{"compound": "C₁₆H₂₄CoN₆O₁₂", "space_group": "P-1, No. 2", "method": "r2SCAN+rVV10", "hull distance [meV atom⁻¹]": 147, "E_coh per atom [eV atom⁻¹]": 4.74, "mass per unit volume [g/cm3]": 1.76}
{"compound": "NaNbO₂ (sodium niobium oxide)", "space_group": "P6₃/mmc, No. 194", "method": "r2SCAN shifted to the HSE06 gap", "ordinary refractive index at 589 nm": 3.46, "c-axis refractive index at 589 nm": 2.08}
{"compound": "TiTaSi (titanium tantalum silicide)", "space_group": "Fddd, No. 70", "method": "r2SCAN", "ε2 at 0.5 eV excluding the intraband (Drude) term": 50, "ε2 at 0.75 eV excluding the intraband (Drude) term": 35, "ε2 at 1 eV excluding the intraband (Drude) term": 29, "ε2 at 1.25 eV excluding the intraband (Drude) term": 26, "ε2 at 1.5 eV excluding the intraband (Drude) term": 24, "ε2 at 2 eV excluding the intraband (Drude) term": 23}
{"compound": "elpasolite Cs₂LiLuCl₆", "method": "r2SCAN+rVV10", "pressure derivative of the band gap [meV/GPa]": -38.5, "calculated band gap volume deformation potential [eV]": 1.04, "calculated volume deformation potential of the minimum direct band gap [eV]": 1.04, "bulk modulus −V(∂P/∂V) [GPa]": 27.0}
{"compound": "cadmium telluride", "space_group": "I4/m, No. 87", "method": "r2SCAN+rVV10 shifted to the HSE06 gap", "ordinary refractive index at 589 nm": 2.98, "c-axis refractive index at 589 nm": 2.79, "experimental value": "CdTe (F-43m): refractive index = 2.67 (below the gap), refractive index = 2.84 (at 1000 nm, 295 K)"}
{"compound": "RuPtAg", "space_group": "P4/nmm", "method": "r2SCAN", "average QTAIM charge of Ru [e]": 0.22, "average QTAIM charge of Pt [e]": -0.34, "average QTAIM charge of Ag [e]": 0.12}
{"compound": "AgB₃O₅", "space_group": "Pna2₁, No. 33", "method": "r2SCAN", "me*[010] [m_e]": 0.61, "effective electron mass in the a direction [m_e]": 0.71, "effective mass of electrons along the crystallographic c axis [m_e]": 0.89}
{"compound": "C₁₇H₁₆O₃", "space_group": "P2₁, No. 4", "method": "HSE06", "calculated minimum direct band gap [eV]": 3.15, "calculated fundamental gap including spin–orbit effects [eV]": 3.09}